Compound, Symmetry, System, Functional, Remark, Result, measured
D03-ordered triiron aluminide, -, "As replacing Fe (As_{Fe}) (next to 8 Fe), 1/24 substitution", DFT-r2SCAN, -, density of states within about 0.4 eV of the Fermi level 0.747 states/eV per atom; spin polarisation near the Fermi level -56.47 %; net spin moment of the cell 56.29 μB; largest spin moment on one atom 2.704 μB, -
CuI2O6, P21, "N substituting for O (site 3 of 6), 1 in 24", PBEsol+D3(BJ), "doubtful: the run may have ended in a false, metastable or unconverged electronic or spin state", net spin moment of the cell 1.001 μB; largest spin moment on one atom 0.562 μB, -
YAuIn, P-62m, "(10-10) surface, 13.2 Å film", r2SCAN+SOC, -, density of states within about 0.2 eV of the Fermi level 0.600 states/eV per atom, -
orthorhombic WSnS3Se (110) surface, No. 44, t_film = 10.2 Å, DFT-PBEsol, -, work function 5.41 eV, -
tetragonal La2YSb2 (100) surface, No. 127, t_film = 12.5 Å, PET-OMat-S (machine-learned potential), -, surface energy 1.02 J/m², -
orthorhombic Ti2NbSi6, No. 21, "Bi replacing Si (Bi_{Si}) (14-fold site), 1/24 substitution", DFT-HSE06, -, substitution energy 2.25 eV, -
monoclinic BaMg4In8, No. 12, "neutral H interstitial (H_{i}), 26-atom host supercell, chemical potentials taken from the elemental phases", DFT-HSE06, doubtful: it includes the strain energy of another functional's geometry, formation energy 0.32 eV, -
tetragonal Ir5CuAl4 (110) surface, No. 123, t_film = 6.3 Å, DFT-HSE06, -, computed band gap 0.00 eV, -
MgZn3O4, Cmmm, "neutral Zn-on-Mg antisite, 32-atom cell, from the pure elements", DFT-r2SCAN, -, formation energy 2.97 eV, -
La2RhPdGe4, Amm2, "(110) surface, 4.6 Å film", optB88-vdW, -, density of states within about 0.2 eV of the Fermi level 0.717 states/eV per atom, -
rhombohedral ordered In0.5Ga0.5O (11-20) surface, No. 166, t_film = 9.0 Å, DFT-r2SCAN, -, surface energy 1.34 J/m², -
MgCd4SeTe4, Cm, "neutral Mg interstitial, 30-atom cell", DFT-r2SCAN, -, largest shift of a host atom 2.796 Å, -
orthorhombic ordered AlP0.2Sb0.8, No. 44, -, WC, -, formation energy -0.22 eV per atom, -
ScGe2TaO8, I-4m2, "Cl substituting for O (site 1 of 2), 1 in 32", DFT-HSE06, -, substitution energy 4.65 eV, -
tetragonal LaSc2Zn, No. 123, -, DFT (LDA), -, density of states within about 0.4 eV of the Fermi level 1.241 states/eV per atom, -
tetragonal SrRh2Sn2 (101) surface, No. 139, t_film = 12.3 Å, DFT (LDA), -, work function 4.11 eV, -
Cu3Ga3S2O4, P-1, -, SevenNet-0 (machine-learned potential), -, volume 13.3 Å³ per atom, -
tetragonal ordered Mg0.4Cd0.6Te (100) surface, No. 119, t_film = 4.6 Å, DFT-PBEsol, -, electron affinity 3.39 eV, -
rhombohedral ordered Mg0.5Hg0.5S, No. 166, -, DFT-PBEsol, -, elastic constant C44 -0.53 GPa, -
tetragonal W2RuNi (100) surface, No. 139, t_film = 5.7 Å, r2SCAN+rVV10, -, computed band gap 0.00 eV, -
orthorhombic Sr2La2O5, No. 64, -, r2SCAN+D3(BJ)-ATM, -, volume 15.8 Å³ per atom, -
orthorhombic indium tantalate (InTaO4), No. 65, "(100)-oriented surface, t_film = 10.1 Å", DFT-HSE06, -, computed band gap 1.23 eV, -
hexagonal ErCuAl, No. 189, -, DFT-HSE06, -, density of states within about 0.2 eV of the Fermi level 0.452 states/eV per atom; spin polarisation near the Fermi level -2.16 %; largest spin moment on one atom 3.031 μB, "ordered moment = 6.7 μB (for Er, neutron diffraction)"
monoclinic Y5ScP2As3Sb, No. 8, -, DFT-HSE06, -, computed band gap 0.00 eV, -
tetragonal AgCuInGaSe4, No. 82, "Hg replacing In (Hg_{In}), 1/4 substitution", DFT-r2SCAN, -, lattice constant a 5.881 Å; lattice constant c 11.43 Å; mean distance from the doped site to its 4 nearest neighbours 2.665 Å; change in volume per atom -0.057 %, -
Hg5ZnTe6, P3m1, "In substituting for Hg (site 3 of 5), 1 in 15", DFT-r2SCAN, doubtful, substitution energy -0.14 eV, -
rhombohedral Ru3PtAl4 (11-20) surface, No. 166, t_film = 8.4 Å, PBEsol+DMFT, -, computed band gap 0.00 eV, -
rhombohedral PuB2C, No. 166, -, PBEsol+SOC, -, "density of states within about 0.4 eV of the Fermi level 1.098 states/eV per atom; largest spin moment on one atom 4.089 μB; largest orbital moment on one atom, in size 2.380 μB", -
tetragonal MgHf2Ni2 (100) surface, No. 127, t_film = 10.8 Å, DFT-r2SCAN, -, surface energy 2.08 J/m², -
tetragonal YbCu2Si2 (100) surface, No. 139, t_film = 3.9 Å, HISS, doubtful, density of states within about 0.2 eV of the Fermi level 0.476 states/eV per atom, -
Sr5Cu2O8, I4/mmm, "neutral Sr vacancy (site 1 of 2), 45-atom cell, from the pure elements", vdW-DF-cx, doubtful: it includes the strain energy of another functional's geometry, formation energy 6.51 eV, -
triclinic PtPd8As2, No. 2, -, DFT-r2SCAN, -, density of states within about 0.4 eV of the Fermi level 0.640 states/eV per atom, -